First-principles data

Within MN15, AlIn5AsP3Sb2 (Pm, no. 6) (remark: doubtful: it includes the strain energy of another functional's geometry) is found to have a ΔH_mix relative to In5AlP4Sb2 (Pm) and In5AlAs4Sb2 (Pm) of -0.674 meV per atom. Au at the Mg position in BeMgSi2P4 (I-4, no. 82) (1 out of 4) was studied in r2SCAN meta-GGA, where its a equals 5.315 Å, its unit-cell parameter c equals 10.50 Å, its mean distance between the dopant and its 4 nearest neighbours equals 2.423 Å and its relative variation of the volume per atom equals -1.000 %. Sr2SeBr2 (R-3m, no. 166) was studied in r2SCAN+D3(BJ), where its electron band mass equals 0.68 mₑ. A (10-10) film of CsMo3Te3 (about 9 Å thick, with Rb for the outermost Cs) was studied in HSE06 hybrid DFT (remark: doubtful: the k-mesh, or the interpolation on it, may be too coarse), where its work function Φ equals 3.11 eV. In the lab, Ca4IrO6 (R-3c) shows an ordered moment of 0.42 μB (for Ir, 4 K, neutron powder diffraction). Ca4IrO6 (R-3c) was studied in TASK, where its maximum site-projected spin moment equals 0.617 μ_B. Within TPSS, Ge2Si (1 0 0) (P21, no. 4) (11.7 Å layer with hydrogen surface passivation) is found to have an E_vac − E_VBM of 4.96 eV. Al4NiPt3 (P4/mmm, no. 123) was studied in r2SCAN meta-GGA, where its formation enthalpy equals -0.91 eV per atom. Mo2VTiN4 (11-20) (P3m1, no. 156) (5.6 Å slab) was studied in r2SCAN+SOC, where its density of states N(E) averaged over approximately EF ± 0.2 eV equals 0.611 states/eV per atom. Ru2HfSi2 (1 0 0) (I4/mmm, no. 139) (6.1 Å slab) was studied in HSE06 hybrid DFT, where its work function Φ equals 4.70 eV. MgZnSe2 (Pmn21) was studied in HSE06 hybrid DFT, where its calculated largest Eg near the Fermi energy equals 2.946 eV and its calculated occupied-unoccupied gap equals 2.946 eV. As measured, UO3 (Pm-3m) has a volume of 18.06 Å³/atom (diffraction). Within DFT (PBEsol), α-UO3 (P-3m1, no. 164) is found to have a mean atomic volume of 12.6 Å^3/atom. Sn2CoCe2La4 (Amm2, no. 38) was studied in mBEEF, where its magnetization M equals 0.51 Bohr magnetons per atom. W3Mo5N4 (Pmm2) was studied in r2SCAN meta-GGA, where its a equals 4.272 Å, its cell parameter along the b axis equals 4.288 Å and its unit-cell parameter c equals 7.881 Å. PbLa (I41/amd, no. 141) was studied in r2SCAN meta-GGA, where its formation enthalpy equals -0.74 eV per atom. Ta at the Hf position in Pd4Pt3Hf (C2/m, no. 12) (1 out of 4) was studied in r2SCAN meta-GGA, where its ΔE_sub equals 1.23 eV. Within HSE06 hybrid DFT, MgLiAs (F-43m, no. 216) is found to have a Hill-averaged shear modulus GH of 39.93 GPa, a VRH Young's modulus of 94.92 GPa, a single-crystal elastic constant C11 of 102.2 GPa, a single-crystal elastic constant C12 of 25.10 GPa, a single-crystal elastic constant C44 of 40.90 GPa and a νH of 0.189. Within optB88-vdW, a neutral H vacancy in H4MnO2Br2 (C2/m) (36-atom cell) (remark: not the ground state) is found to have a calculated largest Eg near the Fermi energy of 0.493 eV and a calculated occupied-unoccupied gap of 0.487 eV. Within DFT (PBEsol), Al5Co3Ru2 (P4/mmm, no. 123) is found to have a density of states N(E) averaged over approximately EF ± 0.4 eV of 0.554 states/eV per atom. Sn at the vanadium position in V3S4 (P63/m, no. 176) (1 out of 12) was studied in r2SCAN meta-GGA, where its unit-cell parameter c equals 3.313 Å, its mean distance between the dopant and its 8 nearest neighbours equals 2.750 Å and its relative variation of the volume per atom equals 6.334 %. Within r2SCAN meta-GGA, Si at the As position (site 6 of 6) in Al7PAs6 (Cm, no. 8) (1 out of 18) is found to have a ΔE_sub of 2.60 eV. Within BLYP, Mn at the Fe position in FeK2C4O4 (Fddd, no. 70) (1 out of 4) is found to have a total magnetic moment per cell of 1 μ_B and a maximum site-projected spin moment of 0.291 μ_B. The (100) surface of AuSnAs (C2) (16.7 Å film) was studied in r2SCAN meta-GGA, where its average distance from each atom to its closest neighbor equals 2.550 Å, its film thickness t from the outermost nuclear positions equals 15.19 Å and its minimum distance between any two atoms equals 2.464 Å. Within LAK, N at the O position (site 1 of 3) in WBa3O6 (P21/c, no. 14) (with 8.33% nitrogen) is found to have a calculated largest Eg near the Fermi energy of 1.746 eV and a calculated occupied-unoccupied gap of 1.746 eV. Experimentally, MnRb2Cl4 (I4/mmm) has an ordered moment of 4.4 μB (tetragonal, for Mn, 4.2 K). MnRb2Cl4 (I4/mmm, no. 139) was studied in HSE06 hybrid DFT, where its calculated largest Eg near the Fermi energy equals 5.258 eV, its calculated occupied-unoccupied gap equals 5.258 eV and its maximum site-projected spin moment equals 4.591 μ_B. Neutral Cu in an interstitial position in Cr2MnGeS6 (R3, no. 146) (30-atom host supercell) was studied in DFT (PBEsol) (remark: doubtful: the moment doesn't fit the electron count, so bands are partly filled on this k-mesh), where its density of states N(E) averaged over approximately EF ± 0.4 eV equals 0.480 states/eV per atom, its spin polarisation near the Fermi level equals -54.18 %, its total magnetic moment per cell equals 20.25 μ_B and its maximum site-projected spin moment equals 2.439 μ_B. Within r2SCAN meta-GGA, an atomically thin sheet of MnSeF (P3m1, no. 156) (number of layers: 4) (remark: doubtful) is found to have a work function Φ of 5.60 eV. AgLa2P2O (C2/m, no. 12) was studied in DFT (PBEsol) (remark: without LO-TO splitting), where its top zone-centre optical mode equals 443 cm-1. The (11-20) surface of CdInSbS (R3m) (6.6 Å film) was studied in PBEsol+D3(BJ), where its E_vac − E_CBM equals 3.85 eV. Ti3HfSi4 (Pmc21, no. 26) was studied in HSE12s, where its density of states N(E) averaged over approximately EF ± 0.4 eV equals 0.264 states/eV per atom. Within DFT (PBEsol), InAl3Cu2Au2Te8 (C2, no. 5) is found to have a hole effective mass mh* harmonically averaged over directions of 0.134 mₑ and a ΔH_mix relative to AuCuIn2Te4 (I-4) and AuCuAl2Te4 (I-4) of 5.402 meV per atom. PdGdKO3 (1 0 0) (C2/m, no. 12) (18.8 Å slab) was studied in HSE06 hybrid DFT, where its magnetization M equals 1.17 Bohr magnetons per atom. Zr2Hf (10-10) (P6/mmm, no. 191) (8.6 Å slab) was studied in HISS (remark: doubtful: it includes the strain energy of another functional's geometry), where its surface energy per unit area equals 2.29 J m⁻².